Calculated properties

GeHf4S7Se3 in P3m1, #156 was studied in PBE0, where its calculated band gap equals 1.2 eV.
Within HSE, ordered Ga0.8Al0.2As0.6Sb0.4 in Imm2, #44 (+1.5% biaxial strain in the (100) plane, other dimensions held) is found to have a calculated band gap of 0.7 eV.
Sc6PBi5 in C2/m was studied in BEEF-vdW, where its calculated band gap equals 0.0 eV.
Within r2SCAN50, AgAuS in C2/c, #15 is found to have a calculated band gap of 3.0 eV.
Experiment gives unstrained NbB2 (P6/mmm) a band gap of 0 eV (a metal, no gap). Within LDA (VWN), NbB2 (niobium diboride) in P6_3/mmc, #194 (on the lattice of WB2) is found to have a calculated band gap of 0.0 eV.
Measurements on unstrained UCuSn (CaIn2 type, P63/mmc) find a band gap of 0 eV (a metal, no gap). UCuSn in P6_3/mmc, #194 (+3% biaxial strain in the (0001) plane) was studied in HSE, where its calculated band gap equals 0.0 eV.
Within GGA-PBEsol, Co6Fe3Al2In in Immm, #71 is found to have a calculated band gap of 0.0 eV.
Within mTASK, GeBr4 (germanium(IV) bromide) in I-42m, #121 (at 6 GPa) is found to have a calculated band gap of 3.6 eV.
Within GGA-PBEsol, ordered Zn0.5Cd0.5Te in P-4m2, #115 (-1.5% uniaxial strain along [110]) is found to have a calculated band gap of 0.8 eV.
CaMgTi4O10 in Amm2, #38 (-1% uniaxial strain along [001]) was studied in DD-r2SCANH, where its calculated band gap equals 6.1 eV.
Within GW (G0W0@PBEsol), Ba2LaSbO6 in R-3, #148 (-1.5% biaxial strain in the (0001) plane) is found to have a calculated band gap of 6.1 eV.
In the lab, Pd0.5Co0.5 (alloy) shows a band gap of 0 eV (metallic, no gap). CoPd in Pm-3m, #221 was studied in GW (G0W0@PBE), where its calculated band gap equals 0.0 eV.